crystal  space group  system  functional  remark  result  lab value
Ho2CoC  P21/m  -  r²SCAN  -  heat of formation -0.23 eV per atom  -
LiSbS2  R-3  -  HSE06+D3  -  V/N 19.8 A^3/atom  -
CrO(OH)  Pmn21  -  r²SCAN+U  -  bulk modulus K 182 GPa  bulk modulus = 191 GPa (300 K, synchrotron X-ray diffraction to 6.2 GPa)
Ta2Cu3Tl3S8  C2  -  HSEsol  -  magnetic moment 0.00 Bohr magnetons per atom  -
RuLaCa2O6  Pc  -  HSE  -  calculated minimum vertical gap between the valence and conduction bands 2.84 eV; calculated band gap with SOC 2.66 eV  -
Pd8Ge  I4/mmm  -  r²SCAN  -  bulk modulus K 183 GPa  -
CuLaTe2  P21/c  -  MPB, on r²SCAN with the gap of HSE06  -  smallest distance between the centers of two waveguides for 1310 nm light 854 nm  -
Zr6CoAs2  P-62m  -  r²SCAN  -  magnetic moment 0.00 Bohr magnetons per atom  -
ZnCe2As4  Cmm2  -  r²SCAN+rVV10  -  volumetric mass density 6.79 g/cm3; E_hull (compound itself excluded from the hull) 4 meV/atom; E_coh 4.30 eV per atom; N(EF) 0.71 per eV per atom  -
Sc2Sr2O5  Cmce  -  HSE  -  calculated energy band gap 4.90 eV  -
Pb3CuCa5 (10-12) surface  P63/mcm  -  r²SCAN  -  surface energy per unit area 0.60 J m⁻²  -
Ge3Te4  C2/m  temperature: 300  r²SCAN+rVV10  without scattering by electrons; metallic, and in good metals electrons carry most of the heat; the lattice part leaves out scattering by electrons, so may be too high  largest principal value of the r2SCAN BTE lattice thermal conductivity tensor at 300 K 2.10 W/m·K; Tr(κL)/3 of the isotopically pure material at 300 K (BTE, r2SCAN functional) 1.34 W/m·K; r2SCAN phonon thermal conductivity in the a direction at 300 K from Boltzmann transport theory 0.74 W/m·K; lattice thermal conductivity along the b axis at 300 K (BTE, r2SCAN) 2.10 W/m·K; c-axis lattice thermal conductivity at 300 K from the Boltzmann transport equation with r2SCAN 1.31 W/m·K  -
Na5SbO5  C2/m  -  r²SCAN  -  V/N 12.9 A^3/atom  -
AuSr2Sb  Fm-3m  -  r²SCAN  with spin-orbit coupling  E_hull (compound itself excluded from the hull) 33 meV/atom  -
Mg3ZnS4  Pmn21  temperature: 300  Boltzmann equation in the hybrid HSE06  -  directionally averaged HSE06 κL at 300 K 13.81 W/m·K; lowest principal lattice thermal conductivity (LTC) at 300 K from an HSE06 phonon BTE calculation 12.83 W/m·K; lattice thermal conductivity anisotropy ratio κ_max/κ_min at 300 K (BTE, HSE06) 1.12; avg. phonon linewidth/frequency (300 K, BTE, HSE06) 0.80 %; relative coherence contribution to the lattice thermal conductivity at 300 K (BTE, HSE06) 1.44 %  -
ZnTi2N  Cmcm  -  the RPA on formation and cohesion (on r²SCAN's orbitals)  from hcp Ti  formation energy E_f at the RPA level -1.05 eV per atom  -
Hf2TiO6  P42/mnm  -  Boltzmann equation in r²SCAN  -  off-diagonal fraction κOD/κL at 300 K (BTE, r2SCAN) 7.52 %; κL anisotropy (max/min) at 300 K from the r²SCAN phonon BTE 1.17; κ_lat along the lowest-conductivity axis (T = 300 K, BTE, r²SCAN) 7.17 W/m·K; r2SCAN BTE mode-averaged phonon linewidth normalized by frequency at 300 K 3.16 %; r2SCAN BTE lattice thermal conductivity at 300 K, averaged over x, y and z 7.57 W/m·K; average lattice thermal conductivity at 300 K for a grain size of 20 nm (r2SCAN) 3.74 W/m·K  -
YC  C2/m  -  rev-vdW-DF2  -  magnetic moment 0.00 Bohr magnetons per atom  -
In2Ba3P4  C2/c  temperature: 600, carriers: electrons, doping: 19  r²SCAN  -  electron mobility μe at 600 K along the second-highest-mobility axis (AMSET) 6 cm²/Vs; fraction of electron scattering due to polar phonons in the pure crystal at 600 K 95 %; inverse electron lifetime due to polar phonons in the impurity-free crystal at 600 K 258.4 per ps; μe (n = 10¹⁹ cm⁻³, 600 K, AMSET) 7 cm²/Vs; AMSET n-type conductivity at 600 K for n = 10¹⁹ cm⁻³ 11 S/cm; AMSET power factor at 600 K and optimal electron doping along the most favourable axis 12.0 μW/(cm K²)  -
Rb3FeO3  C2/m  -  r²SCAN+U  -  maximum local magnetic moment 3.66 μ_B; spontaneous magnetization 0.00 T; energy by which FM order is favored over the best competing order -45 meV per magnetic atom  -
Cu3Zr4  I4/mmm  -  r²SCAN  -  electrical resistivity due to phonon scattering at 300 K in the direction of highest conductivity (r²SCAN plus any spin-orbit coupling correction) 34.54 micro-ohm cm  -
AuLiSb  F-43m  -  r²SCAN  -  heat of formation -0.34 eV per atom  -
Sn3Te4  R-3m  -  r²SCAN+rVV10  -  Drude plasma frequency for E ∥ a 3.43 eV; ωp (E ∥ b) 3.43 eV; unscreened plasma frequency along c 2.93 eV; maximum plasma frequency over all directions 3.43 eV  -
Zr2Au  C2/m  -  r²SCAN  -  bulk modulus K 122 GPa  -
Mn3Ta  P3m1  -  r²SCAN  -  calculated energy band gap 0.00 eV  -
Bi4Ge3O12  I-43d  -  r²SCANh  -  static dielectric constant 14.7  static permittivity = 16 (cubic, single crystal, clamped)
tolovkite (IrSbS)  -  -  r²SCAN  -  magnetic moment 0.00 Bohr magnetons per atom  -
Zr2N  P-31m  spin-orbit: if heavy  r²SCAN  -  electrical resistivity due to phonon scattering at 300 K in the direction of highest conductivity (r²SCAN plus any spin-orbit coupling correction) 92.22 micro-ohm cm; ratio of worst-direction to best-direction resistivity in r2SCAN, after any SOC correction 1.54; resistivity due to phonon scattering at 77 K, calculated with Ziman's formula 14.83 micro-ohm cm; (1/ρ)(dρ/dT) of the phonon-limited resistivity at 300 K in r2SCAN with any SOC correction 0.394 % per K; r2SCAN Drude scattering time τ of electrons at 300 K, including any SOC correction 6.3 fs; plasma energy ħω_p calculated with r2SCAN, including any SOC shift 2.54 eV  -
Bi8Pd3Co (1 0 -2) surface  P2/m  nonmagnetic calculation  r²SCAN+rVV10  -  work function Φ 4.24 eV  -
OsAl  Pm-3m  -  r²SCAN  -  magnetic moment 0.00 Bohr magnetons per atom  -
Zn3Co2Tb3  Cmcm  wavelength: 633, thickness: 10  r²SCAN  -  color coordinate b* 4; CIE 1976 a,b chroma 4; solar absorptance αs (flat surface) 40 %; visible light transmittance of a film 10 nm thick 24 %; hyperbolic bandwidth 0.00 eV; difference in %R between polarizations (λ = 633 nm) 5 points  -
V2Mn3Al  P-3m1  -  r²SCAN, harmonic  -  r2SCAN frequency of the lowest optical mode at Γ (negative values denote imaginary frequencies) 183 cm^-1; r2SCAN frequency of the highest-lying Γ phonon before the LO-TO correction 357 cm^-1; minimum r2SCAN phonon frequency at cell-doubling zone-boundary points (negative if imaginary) 103 cm^-1; frequency of the most unstable phonon mode from r2SCAN (negative, or 0 if all modes are stable) 0 cm^-1; highest r2SCAN phonon frequency 365 cm^-1; average phonon frequency (r2SCAN) 225 cm^-1  -